Simulation summary

compound; symmetry; system; functional; calculated band gap [eV]; experimental value
AuC2Li (11-20); P-6m2; 16.9 Å film; hybrid DFT (HSE06); 2.07; -
Na2UI6; R-3; -; HSEsol; 2.30; -
AuCuNi2 (110); P4mm; 5.7 Å film; hybrid DFT (HSE06); 0.00; -
Cu2MgSe4Sn (010); Pmn2_1; 14.0 Å film; DFT (r2SCAN); 0.00; -
BaIn2IrPd (100); P4/nmm; 9.3 Å film; DFT (PBEsol); 0.00; -
AsScY; P4/nmm; -; DFT (LDA); 0.00; -
MgSc2Se (11-20); R-3m; 5.4 Å film; DFT (PBEsol); 0.00; -
Y5AsSb4; I4/mmm; -; hybrid DFT (HSE06); 0.00; -
Al9TaTi2 (100); C2/m; 20.5 Å film; DFT (PBEsol); 0.00; -
Mn2GaGe; I4mm; (110) surface, 7.7 Å film; hybrid DFT (HSE06); 0.00; -
Al2FeMn (110); Fm-3m; 4.1 Å film; hybrid DFT (HSE06); 0.00; -
CaPdAuAg; I-4m2; (100) surface, 4.2 Å film; hybrid DFT (HSE06); 0.00; -
GeSe; R-3m; sheet, 2 layers; WC; 0.50; GeSe (Pnma): band gap 1.26 eV (nanostructure, 4 layers, diffuse reflectance)
AlGaIn3P5; Pm; -; hybrid DFT (HSE06); 1.80; -
IrCuS3; C2/m; -; DFT (PBEsol); 0.00; -
PbSe2Sn2Te; P3m1; -; hybrid DFT (HSE06); 0.44; -